formula, space group, observed, theory, result
ThSc, "P4/mmm, No. 123", -, GGA-PBEsol, G_VRH 30.04 GPa; E_VRH 76.82 GPa; polycrystalline Poisson's ratio ν (Hill average) 0.279; polycrystalline longitudinal sound velocity 3.400 km s⁻¹; polycrystalline transverse sound velocity 1.883 km s⁻¹; ΘD (elastic) 207.8 K
GaAlSbBi, "R3m, No. 160", -, MACE-MPA-0 (machine-learned potential), G_VRH 21.90 GPa; E_VRH 57.29 GPa; elastic stiffness c11 83.43 GPa; elastic stiffness c12 34.10 GPa; elastic stiffness c13 31.24 GPa; elastic stiffness c33 87.72 GPa
RuNiSi4, P4/mmm, -, PET-OMat-S (machine-learned potential), G_VRH 45.38 GPa; E_VRH 123.8 GPa; elastic stiffness c11 218.3 GPa; elastic stiffness c12 100.9 GPa; elastic stiffness c13 131.9 GPa; elastic stiffness c33 207.3 GPa
PdNiGe2, Pmn21, -, SevenNet-0 (machine-learned potential), G_VRH 22.07 GPa; E_VRH 62.34 GPa
hafnon (HfSiO4), -, "Young's modulus = 297 GPa (powder, nanoindentation)", GGA-PBE, G_VRH 103.6 GPa; E_VRH 267.3 GPa; elastic stiffness c11 395.3 GPa; elastic stiffness c12 60.48 GPa; elastic stiffness c13 143.3 GPa; elastic stiffness c33 458.4 GPa
ordered In0.8Al0.2P, "I-4, No. 82", -, PET-OMAD-S (machine-learned potential), G_VRH 31.84 GPa; E_VRH 82.64 GPa; elastic stiffness c11 103.4 GPa; elastic stiffness c12 46.52 GPa; elastic stiffness c13 54.34 GPa; elastic stiffness c33 95.60 GPa
Cs2CdHgCl6, "Fm-3m, No. 225", -, PET-MAD-S 1.6 (machine-learned potential), G_VRH 11.93 GPa; E_VRH 31.95 GPa; ω_max(Γ) of the simulation cell 278.6 cm-1; polycrystalline Poisson's ratio ν (Hill average) 0.339; polycrystalline longitudinal sound velocity 3.324 km s⁻¹; polycrystalline transverse sound velocity 1.641 km s⁻¹
diamond cubic Si, "Fd-3m, No. 227", "shear modulus = 66.5 GPa, Young's modulus = 165 GPa (bulk), C11 = 165.7 GPa (cubic, single crystal), C12 = 64.98 GPa, C44 = 80 GPa (cubic), Poisson's ratio = 0.23 (substrate)", MACE-MPA-0 (machine-learned potential), G_VRH 49.13 GPa; E_VRH 123.9 GPa; elastic stiffness c11 127.3 GPa; elastic stiffness c12 65.87 GPa; elastic stiffness c44 67.29 GPa; polycrystalline Poisson's ratio ν (Hill average) 0.261